DFT results

1. HfPtSi2 (Pmn21), (010) surface, 17.1 Å film: r2SCAN+rVV10 electron work function 3.91 eV
2. K2HSBr (P2_1/m, no. 11): MACE-MPA-0 (machine-learned potential) average volume per atom 29.0 Å^3/atom
3. (110) Zn2CdS3 surface (Cmc2_1, no. 36), film 5.8 angstroms in thickness: Stillinger-Weber (force field) E_surf 1.06 J m⁻²
4. ZrSnS3Se (P3m1, no. 156), zirconium-site tantalum (site 2 of 2), 1/6 substitution: mBEEF (remark: doubtful: it includes the strain energy of another functional's geometry) substitution energy 2.62 eV
5. K2SiH6 (P-3m1): DFT-HSE06 theoretical band gap E_g 2.74 eV
6. Hf2PdAl3 (P6_3/mmc, no. 194), neutral antisite palladium on the aluminum sublattice, simulation box of 36 atoms: DFT-PBEsol DOS within ~0.4 eV of E_F 0.796 states/eV per atom
7. SrB2F8 (C2/m, no. 12), boron-site zinc, 1/8 substitution: DFT-PBEsol total spin moment m_s of the cell 1 μ_B, largest on-site spin moment 0.182 μ_B
8. Zr6Ni2Li3CuAl6 (P-6): DFT-PBEsol DOS within ~0.4 eV of E_F 0.601 states/eV per atom, energy relative to the composition-weighted average of Zr3NiCu2Al3 and Zr3NiLi2Al3 in their P-62m forms 1.171 meV/atom
9. Hf2CrN3 (P-3m1, no. 164): PBEsol+DMFT largest persistent d-electron local moment in the paramagnet 2.046 μ_B, maximum equal-time d-shell moment 2.514 μ_B
10. In4GaBAs6 (P1, no. 1), neutral antisite gallium on the indium sublattice (site 1 of 4), 36-atom supercell, referenced to the pure elements: DFT-PBEsol defect formation enthalpy ΔH_f -0.41 eV
11. (110) ScNbO4 surface (C2/m, no. 12), film 7.4 angstroms in thickness: HISS+SOC theoretical minimum vertical band gap 6.299 eV [lab value: bulk ScNbO4 (monoclinic wolframite-type, P2/c): band gap 4.8 eV (powder, UV-vis diffuse reflectance)]
12. (101) Zr4Mn surface (I4/m, no. 87), film 8.9 angstroms in thickness: DFT-r2SCAN DOS within ~0.2 eV of E_F 1.009 states/eV per atom
13. ordered W0.4Mo0.6SSe (Cm, no. 8), freestanding sheet, layer number N = 1: rVV10 (remark: doubtful) ionization energy 5.71 eV
14. In2AlTe4 (I-42m, no. 121), neutral aluminum interstitial, simulation box of 28 atoms: DFT-r2SCAN DOS within ~0.4 eV of E_F 0.181 states/eV per atom
15. BaMnWO6 (P312, no. 149), neutral helium interstitial, 27-atom supercell, referenced to the pure elements: MS-B86bl (remark: doubtful: it includes the strain energy of another functional's geometry) defect formation enthalpy ΔH_f 0.60 eV
16. MgIn8, (001) slab, thickness ≈ 10 Å, Cd substituted for the outermost In: DFT-r2SCAN (remark: doubtful) DOS within ~0.2 eV of E_F 0.435 states/eV per atom
17. Hf2TiSe6, titanium-site vanadium in a sheet, 1/4 substitution: r2SCAN+D3(BJ) (remark: doubtful: the moment doesn't fit the electron count, so bands are partly filled on this k-mesh) total spin moment m_s of the cell 1.339 μ_B, largest on-site spin moment 1.524 μ_B
18. (110) Ti5Co4Cu surface (P4/mmm, no. 123), film 6.2 angstroms in thickness: DFT-PBEsol net spin moment 0.01 μB per atom
19. W (Pm-3n, no. 223), substitutional magnesium atom (12-fold site), 1/32 substitution: DFT-PBEsol substitution energy 1.79 eV
20. Ca2Cu3Ge (P6_3/mmc, no. 194): DFT-HSE06 DOS within ~0.4 eV of E_F 0.338 states/eV per atom
21. ramsdellite-type TiO2, titanium-site lithium, 1/8 substitution: DFT-HSE06 theoretical largest gap near E_F 1.862 eV, theoretical gap between the highest occupied and lowest unoccupied levels 1.862 eV, total spin moment m_s of the cell 3 μ_B, largest on-site spin moment 1.074 μ_B [lab value: undoped TiO2 (anatase, I41/amd): band gap 3.2 eV (bulk value)]
22. Na2RuF6 (P-31m, no. 162), sodium-site rubidium, 1/6 substitution: DFT-PBEsol substitution energy 0.23 eV
23. LaAgOSe (P4/nmm), (100) surface, 10.2 Å film: r2SCAN+D3(BJ)-ATM ionization energy 3.80 eV
24. ordered In0.25Ga0.75As0.25P0.25Sb0.5 (I2_12_12_1, no. 24): DFT-PBEsol energy relative to the composition-weighted average of InGa3P2Sb2 and InGa3As2Sb2 in their P-4m2 forms -0.153 meV/atom
25. FrNa2Li2CuP2 (C2/m): PET-MAD-S 1.6 (machine-learned potential) B_0 22 GPa
26. CaY2O4 (Cmcm, no. 63): DD-PBE0 theoretical band gap E_g 5.36 eV
27. Al2BP2As (I-4m2): optB86b-vdW (remark: doubtful: it includes the strain energy of another functional's geometry) ΔE_f -0.27 eV per atom
28. CsCl-type ScPd, neutral oxygen interstitial, 32-atom supercell, Sc-rich conditions: DFT-r2SCAN defect formation enthalpy ΔH_f -3.82 eV
29. (11-20) Ti3NbC2N2 surface (R3m, no. 160), film 4.6 angstroms in thickness: DFT-r2SCAN DOS within ~0.2 eV of E_F 0.435 states/eV per atom
30. MnHfAs2O8 (I-4m2, no. 119), neutral arsenic monovacancy (site 1 of 2), simulation box of 36 atoms: DFT-PBEsol (remark: not the ground state) total spin moment m_s of the cell 10 μ_B, largest on-site spin moment 3.982 μ_B
31. ordered Cd0.75Hg0.25S (P-43m, no. 215), mercury-site gallium, 1/4 substitution: PET-MAD-S 1.6 (machine-learned potential) substitution energy -1.18 eV
32. Cs2KInF4 (Cm, no. 8): DFT-PBEsol CBM effective mass 0.70 mₑ